First-principles data

Q: What does r²SCANh+SOC give for barium tin sulfide (BaSnS3) in R-3c, rhombohedral?
A: The cell volume per atom is 25 Å3/atom.

Experiment gives CdTe (F-43m) at ambient pressure a volume of 34.01 Å³/atom (diffraction).
Task: estimate the DFT (LDA) result for cadmium telluride (CdTe) (at 4 GPa).
Answer: cell volume per atom 30 Å3/atom

Task: estimate the DFT-HSE06 result for ScNi4Cu intermetallic in F-43m, cubic (at 2 GPa).
Answer: cell volume per atom 12 Å3/atom

Task: estimate the DFT (LDA) result for MoSi in Pm-3m.
Answer: cell volume per atom 14 Å3/atom

Task: estimate the DFT-r2SCAN result for cadmium aluminum bismuth oxide (Cd2AlBiO6) in R3, rhombohedral.
Answer: cell volume per atom 12 Å3/atom

Task: estimate the DFT-r2SCAN result for TaMn4Ru intermetallic in F-43m, cubic (+2% biaxial strain in the (111) plane).
Answer: cell volume per atom 12 Å3/atom

Task: estimate the DFT-HSE06 result for LaPtAsF in P4/nmm, tetragonal.
Answer: cell volume per atom 18 Å3/atom

Task: estimate the DFT-PBEsol result for Sc4As3S in Cmmm, orthorhombic (+1% biaxial strain in the (001) plane).
Answer: cell volume per atom 19 Å3/atom

Experimentally, TaO (Fm-3m) has a volume of 10.50 Å³/atom (diffraction).
Task: estimate the optB88-vdW result for tantalum oxide (TaO) in P4/nmm, tetragonal.
Answer: cell volume per atom 12 Å3/atom

Q: What does N12 give for Ta2Cu intermetallic in I4/mmm, tetragonal?
A: The cell volume per atom is 16 Å3/atom.

As measured, unstrained GaNbO4 (C2) has a volume of 12.59 Å³/atom (diffraction).
Task: estimate the LAK result for gallium niobium oxide (GaNbO4) in F-43m, cubic (-0.75% uniaxial strain along [110]).
Answer: cell volume per atom 26 Å3/atom

Q: What does r²SCAN+rVV10 give for CaPt2B2C in I4/mmm, tetragonal?
A: The cell volume per atom is 13 Å3/atom.

Q: What does DFT (LDA) give for HfPd2Cu intermetallic in P4/mmm, tetragonal?
A: The cell volume per atom is 15 Å3/atom.

Q: What does r²SCAN+D3(BJ) give for Zr3SSe3Te2 in P3m1?
A: The cell volume per atom is 27 Å3/atom.

Q: What does MACE-MPA-0+D3(BJ) (machine-learned potential) give for InGa3SbAs3 in Pm, monoclinic?
A: The cell volume per atom is 26 Å3/atom.

Experimentally, ScGa2 (Imma) has a volume of 18.06 Å³/atom (diffraction).
Task: estimate the DFT-r2SCAN result for ScGa2 intermetallic in P6/mmm, hexagonal.
Answer: cell volume per atom 18 Å3/atom